DFT results

| crystal | space group | case | theory | remark | result | lab value |
|---|---|---|---|---|---|---|
| tetragonal InPdSb | P4/nmm | - | MACE-MPA-0 (machine-learned potential) | - | average volume per atom 23.5 Å3/atom | - |
| hexagonal Hf4C2SbP | P-6m2 | - | PET-OMat-S (machine-learned potential) | without LO-TO splitting | highest Γ-point phonon frequency 529 cm^-1 | - |
| monoclinic TaGdO4 | P2/c | shear strain of +1.5% between the [010] and [100] directions | PBEsol | - | average nearest-neighbour interatomic distance 1.981 angstrom; min. Gd–1NN distance 2.306 angstrom; maximum first-shell Gd–neighbour separation r_max 2.529 angstrom | - |
| Pt2Mo-type Ni2V | - | +2% [001] uniaxial strain | PBEsol | - | average volume per atom 11.1 Å3/atom | unstrained Ni2V (Immm): volume 11.57 Å³/atom (diffraction) |
| zincblende BeO | - | +2% biaxial (110) strain at constant perpendicular cell length | HSE06+BSE | - | lowest direct exciton binding energy 0.605 eV; optical gap (lowest bright exciton) 8.341 eV; refractive index n at 589 nm with electron-hole interaction 1.828 | unstrained BeO (bromellite (wurtzite type), P63mc): refractive index 1.719 (at 589 nm); unstrained BeO (wurtzite, P63mc): exciton binding energy 175 meV |
| triclinic Al2MgSeS2Te | P1 | - | mBJ | - | electron band mass 0.42 m0 | - |
| rhombohedral TiHfCN | R3m | cell parameters taken from VTiCN | PBEsol | - | ρab (phonon-limited, 300 K) 7.042 μΩ·cm; ρph(300 K) along c 6.489 μΩ·cm; electron-phonon interaction constant lambda 0.368; conduction-electron mean free path at 300 K 13.36 nm | - |
| monoclinic Na3Fr2I3Cl2 | Cm | - | r2SCAN | doubtful | directionally averaged hole effective mass (harmonic mean) 2.059 m0 | - |
| cubic Cd3SrO4 | Pm-3m | - | PBEsol | - | mean density of states in a window of roughly ±0.2 eV centred on EF 0.140 states/eV per atom | - |
| KRbMg2Ag2Te4 | C222 | - | r2SCAN | - | average volume per atom 31.7 Å3/atom | - |
| monoclinic Ga3AlPBiAs2 | Pm | - | r2SCAN | - | average volume per atom 24.1 Å3/atom | - |
| tetragonal Al2AgNaS4 | I-4 | (001) biaxial strain, ε = +2% | HSE06 | - | lattice parameter a 6.070 angstrom; unit-cell parameter c 9.655 angstrom; crystallographic density Dx 2.923 g cm⁻³; average nearest-neighbour interatomic distance 2.367 angstrom; min. Na–1NN distance 2.736 angstrom; maximum first-shell Na–neighbour separation r_max 2.736 angstrom | - |
| Y2RuFeZn | Imm2 | - | r2SCAN | - | lowest optical phonon frequency at Γ (imaginary shown as negative) 105.6 cm^-1 | - |
| hexagonal AlCuSe2 | P6_3/mmc | - | r2SCAN | - | lowest optical phonon frequency at Γ (imaginary shown as negative) 12.66 cm^-1; relative permittivity εr (electronic contribution, averaged over directions) 6.871; polarization-averaged long-wavelength refractive index 2.621 | AlCuSe2 (chalcopyrite, I-42d): electronic permittivity 6.3 (from refractive index squared), refractive index 2.6 |
| tetragonal WVTi | I4mm | - | SevenNet-l3i5 (machine-learned potential) | - | lowest optical phonon frequency at Γ (imaginary shown as negative) 149.9 cm^-1 | - |
| trigonal ordered TiSSe0.5Te0.5 | P3m1 | - | vdW-DF3-opt2 | - | mean density of states in a window of roughly ±0.2 eV centred on EF 0.398 states/eV per atom | - |